{"formula": "orthorhombic PtSi", "sg": "Pnma", "xc": "GGA-PBE", "E_f [eV/atom]": -0.7, "measured": "formation enthalpy = -120 kJ/mol (298.15 K)"}
{"formula": "HfZr2N3", "sg": "P-3m1, no. 164", "xc": "PET-OMat-S (machine-learned potential)", "E_f [eV/atom]": -1.8}
{"formula": "AgHg3Li12", "sg": "Pm-3m", "xc": "GGA-PBE", "E_f [eV/atom]": -0.3}
{"formula": "RuPt4", "sg": "Immm", "xc": "GGA-PBEsol", "E_f [eV/atom]": 0.0}
{"formula": "CaCu5-type LaCu5", "sg": "P6/mmm", "xc": "GGA-PBEsol", "E_f [eV/atom]": -0.1, "measured": "formation enthalpy = -75.7 kJ/mol, or -0.131 eV/atom (298 K)"}
{"formula": "Ta3WMo2", "sg": "Amm2", "xc": "GGA-PBEsol", "E_f [eV/atom]": -0.1}
{"formula": "Bi4Sb2Te9", "case": "two-dimensional crystal", "xc": "GGA-PBEsol", "E_f [eV/atom]": -0.1}
{"formula": "Pb4TeS3", "sg": "Pm-3m", "xc": "GGA-PBE", "E_f [eV/atom]": -0.4}